When Zn2SnS4 [I-42m] is calculated with G0W0 with the Wannier-Mott model (from r²SCAN) (remark: with the binding by the Wannier-Mott model), the theoretical optical gap by G0W0 and the Bethe-Salpeter equation is 3.19 eV and the energy of the lowest direct exciton by G0W0 and the Bethe-Salpeter equation is 3.19 eV. We ran r²SCAN+rVV10 on the (1 0 0) facet of tetragonal ordered InAs0.5P0.5 [P-4m2] and found that its surface energy is 0.76 J/m2. As measured, KNaLaNbO5 (P4/nmm) has a volume of 15.55 Å³/atom (diffraction). We ran DFT (r2SCAN) on KNaLaNbO5 [P4/nmm] and found that its volume is 15.4 Å³/atom. We ran DFT (r2SCAN) on α-TiAu and found that its shear modulus is 68.5 GPa and its Young's modulus is 179 GPa.